First-principles data

Within HSE12s, Co5Rh2Ni (Cm) (remark: doubtful: the run may have ended in a false, metastable or unconverged electronic or spin state) is found to have a density of states within about 0.4 eV of the Fermi level of 0.367 states/eV per atom, a spin polarisation near the Fermi level of -29.93 % and a largest spin moment on one atom of 2.408 μB.
Measurements on Sn3O4 (P21/c) find a band gap of 2.46 eV (powder, nanostructure, UV-vis diffuse reflectance). tritin tetroxide (P21/c, no. 14) was studied in HSE03, where its computed widest gap near the Fermi level equals 2.379 eV and its computed gap between filled and empty levels equals 2.379 eV.
A 2D sheet of cobalt diselenide (P-3m1, no. 164) (1L) was studied in rVV10, where its cleavage energy equals 0.76 J/m².
Within vdW-DF2, the (11-20) surface of BeHgZn2S4 (R3m) (5.6 Å film) (remark: doubtful: it includes the strain energy of another functional's geometry) is found to have a surface energy of 0.32 J/m².
the Mn3 Sn2(10-11) surface (R-3m, no. 166) (8.9 Å thin film) was studied in PBEsol (remark: not the ground state; doubtful: the cells may be in different spin or electronic states, so their differences needn't come from the stated change), where its surface energy equals 1.26 J/m².
Al4 As5 Ga2 Sb1 (R3, no. 146) was studied in r2SCAN, where its lattice constant a equals 7.030 Å and its lattice constant c equals 20.06 Å.
W_Ta (site 3 of 3) in C7 Ta5 V2 (R-3m, no. 166) (6.67% W-doped) was studied in GAM, where its density of states within about 0.4 eV of the Fermi level equals 0.409 states/eV per atom.
Vac_Cs× (7-fold site) in Cs2 Na1 O4 V1 (P21/m, no. 11) (32-atom simulation cell, with respect to the elemental phases) was studied in r2SCAN, where its formation energy equals 4.77 eV.
Within r2SCAN, V_Ga× in Co1 Ga1 Sc2 (P4/mmm, no. 123) (32-atom simulation cell, with respect to the elemental phases) is found to have a formation energy of 1.91 eV.
the Mo1 Ni3(10-10) surface (P63/mmc, no. 194) (4.3 Å thin film) was studied in SevenNet-l3i5 (machine-learned potential), where its surface energy equals 2.00 J/m².
Vac_V× in S3 Sn1 Te1 V1 (P3m1, no. 156) (24 atoms per supercell) was studied in r2SCAN+D3(BJ) (remark: doubtful: the cell, or its vacuum, may be too small for this result), where its largest shift of a host atom equals 0.320 Å.
Within rev-vdW-DF2, Sn2GeSSe5 (Cm) is found to have a formation energy of -0.28 eV per atom.
Within PET-OMat-S (machine-learned potential), the (110) surface of Au4Ag3Al (P4/mmm) (10.5 Å film) is found to have a surface energy of 0.79 J/m².
A neutral H interstitial in Nb14MoIn (P4/mmm) (32-atom cell) was studied in PBEsol, where its density of states within about 0.4 eV of the Fermi level equals 1.006 states/eV per atom.
Within PBEsol, the Ga2 Ti1 Zr2(101) surface (P4/mbm, no. 127) (9.9 Å thin film) is found to have a work function of 3.76 eV.
Ni2 Sc1 Zr2 (P4/mbm, no. 127) was studied in MACE-MPA-0 (machine-learned potential), where its lowest optical phonon at the zone centre (negative if imaginary) equals 29.85 cm⁻¹.